Calculated properties

compound	symmetry	case	functional	remark	net magnetic moment μ [μB/atom]	measured
Hf2Ir2Co2InPb	P-4m2	-	OFR2	-	0.40	-
Fe3Sn	P63/mmc	+1% biaxial strain in the (10-10) plane	BLYP	-	1.62	unstrained Fe3Sn (P63/mmc): saturation moment per atom 1.7 μB (single crystal, 2 K, SQUID magnetometry)
TiVO4	I41md	-1% uniaxial strain along [100]	MGGAC	-	0.17	-
NbCr3C4	Pm-3m	-2% biaxial strain in the (001) plane	DFT (r2SCAN)	-	0.78	-
FePt3	P4/mmm	-	PBEsol+SOC	not the ground state	0.85	Fe0.25Pt0.75 (alloy, Fm-3m): saturation moment per atom 0.94 μB (4.2 K, magnetization)
CoCu5	P2/m	on the lattice of AlCu5	DFT-PBEsol	-	0.22	-
Fe3SnCd2	P4/mmm	-	TASK	-	1.34	-
Mn2Ga2Si	P-3m1	-3% biaxial strain in the (0001) plane	DFT (r2SCAN)	-	0.92	-
Mg7MnO8	P4/mmm	-	TASK	-	0.31	-
CrAg3	I4/mmm	-	mBEEF	-	0.00	-
CrFeIr2	Pmmm	+3% biaxial strain in the (001) plane	DFT-PBEsol	doubtful	0.51	-
TaFe4Au	F-43m	-	PBEsol+SOC	-	1.04	-
Ba2UMnS6	Fm-3m	-	r2SCAN+SOC	-	0.49	-
FeIr3Ga2	P4/mmm	+1% biaxial strain in the (110) plane	DFT (r2SCAN)	-	0.73	-
Fe2Li6CuAg	Cm	-	DFT (r2SCAN)	-	0.54	-
NiGaSi2O6	R3	-	DFT-PBEsol	-	0.11	-
LuFeNS	P4/mmm	-	LDA+U	not the ground state	1.00	-
FePbTeO6	P312	-	mBEEF	-	0.22	-
CdV2O4	Cmcm	-	DFT (r2SCAN)	not the ground state; doubtful: it relaxed to a cell whose proportions differ from the given one's by over 8%	0.57	-
VAg8	I4/mmm	on the lattice of VPt8	DFT-PBEsol	-	0.35	-
BaYMn4P4	P4/mmm	at 3 GPa	HSE12s	-	1.79	-
L10 FeNi	P4/mmm	-	DFT-PBEsol	-	1.57	Fe0.5Ni0.5 (alloy, Fm-3m): saturation moment per atom 1.65 μB (magnetisation)
Sr2MnWO6	P21/c	+0.8% biaxial strain in the (100) plane	hybrid DFT (HSE06)	not the ground state	0.50	-
Pt5NiSb	P4/mmm	-	rSCAN	-	0.00	-